When WN (P-6m2) is measured, the formation enthalpy is -24.5 kJ/mol (δ, WC-type, 298 K). MACE-MPA-0 (machine-learned potential) predicts that δ-WN [P-6m2] has a formation energy of -0.26 eV/atom.
Measurements on MgO (Fm-3m) find an electron affinity of 1 eV. DFT (PBEsol) gives the (11-20) surface of h-BN-type MgO (d<sub>slab</sub> = 5.2 Å) an electron affinity of 2.35 eV.
optB88-vdW gives a neutral C vacancy (next to 3 Nb and 1 Si) in NbSiC2 [P63mc] (32-atom cell) a density of states within about 0.4 eV of the Fermi level of 0.396 states/eV per atom.
LAK predicts that trigonal NiPPd [P31m] has a density of states within about 0.4 eV of the Fermi level of 0.488 states/eV per atom.
DFT-LDA gives the As<sub>i</sub> (q = 0) defect in trigonal Al<sub>2</sub>AsP [P3m1] (relative to the pure elements, supercell of 36 atoms) (remark: doubtful: it includes the strain energy of another functional's geometry) a formation energy of 2.78 eV.
optB88-vdW gives the (100) surface of monoclinic N<sub>6</sub>NbTi<sub>5</sub> [C2/m] (d<sub>slab</sub> = 13.5 Å) a density of states within about 0.2 eV of the Fermi level of 0.401 states/eV per atom.
MACE-MPA-0 (machine-learned potential) predicts that the (110) surface of zinc blende AlN (d<sub>slab</sub> = 15.5 Å) has a surface energy of 2.18 J/m2.
optB88-vdW gives an ultrathin sheet of monoclinic HfSe<sub>2</sub>Te<sub>2</sub>Zr [P2/m] (thickness of 2 layers) a work function of 5.15 eV.
r2SCAN meta-GGA gives orthorhombic GeO<sub>16</sub>Si<sub>6</sub>Sn [Fmmm] an electron effective mass of 0.38 m_e.
DFT (PBEsol) gives the (11-20) surface of CoCuAl3 [P3m1] (6.1 Å film) a density of states within about 0.2 eV of the Fermi level of 0.559 states/eV per atom.
HSE03 predicts that the (11-20) surface of trigonal AlAsIn<sub>2</sub>Sb<sub>2</sub> [P3m1] (d<sub>slab</sub> = 9.0 Å) has an electron affinity of 3.86 eV.
Experimentally, I6Rb2Sn (Fm-3m) has a volume of 43.36 Å³/atom (diffraction). DFT (PBEsol) predicts that cubic I<sub>6</sub>Rb<sub>2</sub>Sn has a volume of 41.8 Å³/atom.
HSE06 hybrid DFT predicts that the (11-20) surface of rhombohedral Ca<sub>2</sub>SeTe [R-3m] (d<sub>slab</sub> = 8.7 Å) has an electron affinity of 2.32 eV.
When S2Ta (P63/mmc) is measured, the work function is 5.6 eV. r²SCAN+rVV10 gives an ultrathin sheet of rhombohedral S<sub>2</sub>Ta [R-3m] (1-layer) a work function of 5.14 eV.
DFT (PBE) gives monoclinic Ge<sub>2</sub>Si [Cm] a lattice constant a of 6.933 Å, a lattice constant b of 12.01 Å and a lattice constant c of 4.006 Å.
r2SCAN meta-GGA predicts that the Mn<sub>W</sub> defect in β-Si<sub>2</sub>W (on 1 of 9 sublattice sites) (remark: doubtful: the moment doesn't fit the electron count, so bands are partly filled on this k-mesh) has a net spin moment of the cell of 1.444 μB and a largest spin moment on one atom of 1.924 μB.
DFT-LDA predicts that CdTiCl6 [C2] has a lowest optical phonon at the zone centre (negative if imaginary) of 26.92 cm⁻¹.
DFT (PBE) predicts that the Ru<sub>Nb</sub> (q = 0) defect in tetragonal AlNbRu<sub>2</sub> [P4/mmm] (32-atom simulation cell) has a mean outward shift of the defect site's first shell of neighbours of 0.032 Å and a largest shift of a host atom of 0.125 Å.
r2SCAN meta-GGA gives the (001) surface of monoclinic O<sub>4</sub>TiZr [P2<sub>1</sub>] (d<sub>slab</sub> = 15.4 Å) an electron affinity of 1.37 eV.
DFT-LDA gives Al8C3Si2Ge [Cm] a volume of 15.2 Å³/atom.
SevenNet-l3i5 (machine-learned potential) gives the As<sub>P</sub> (q = 0) defect (site 2 of 3) in orthorhombic AsGa<sub>6</sub>P<sub>5</sub> [Pmm2] (relative to the pure elements, supercell of 24 atoms) a formation energy of 0.15 eV.
DFT (PBE) gives the Ga<sub>Pb</sub> defect (site 2 of 2) in monoclinic Pb<sub>3</sub>Se<sub>2</sub>Te [C2/m] (on 1 of 15 sublattice sites) (remark: doubtful) a substitution energy of 0.55 eV.
DFT (PBEsol) gives the (11-20) surface of AuCuSnBi [P3m1] (8.9 Å film) a density of states within about 0.2 eV of the Fermi level of 0.442 states/eV per atom.
DFT (PBEsol) gives the V<sub>Cu</sub> (q = 0) defect in cubic Be<sub>4</sub>CuZn [F-43m] (48-atom simulation cell) a density of states within about 0.4 eV of the Fermi level of 0.153 states/eV per atom.
DFT-LDA gives Hf3SiO8 [Immm] (remark: doubtful: it includes the strain energy of another functional's geometry) a formation energy of -3.53 eV/atom.
Measurements on Nb2O5 (phase not stated) find an ionisation energy of 7.79 eV. LAK predicts that the (110) surface of R-Nb<sub>2</sub>O<sub>5</sub> (d<sub>slab</sub> = 11.0 Å) has an ionization potential of 6.99 eV.
DFT (PBE) gives the (11-20) surface of rhombohedral AlGaP<sub>2</sub> [R3m] (d<sub>slab</sub> = 7.7 Å) an ionization potential of 5.70 eV.
MEAM (force field) predicts that L12 CuNi<sub>3</sub> has a volume of 11.1 Å³/atom.
DFT (PBE) predicts that the Al<sub>Co</sub> defect in rhombohedral CoNiO<sub>6</sub>Ti<sub>2</sub> [R3] (on 1 of 4 sublattice sites) has a substitution energy of -4.67 eV.
DFT (PBEsol) predicts that the V<sub>Al</sub> (q = 0) defect (site 2 of 3) in D023 Al<sub>3</sub>Zr (40-atom simulation cell, Al-rich chemical potentials) has a formation energy of 2.46 eV.
PET-MAD-S 1.6 (machine-learned potential) gives the Sb<sub>Bi</sub> (q = 0) defect in a sheet of BiSbSeTe<sub>2</sub> (relative to the pure elements, supercell of 35 atoms) a formation energy of 0.31 eV.
HSE06@PBE predicts that the (010) surface of orthorhombic Au<sub>2</sub>GeK<sub>2</sub>Se<sub>4</sub> [Fddd] (d<sub>slab</sub> = 14.0 Å) has a calculated band gap of 2.21 eV.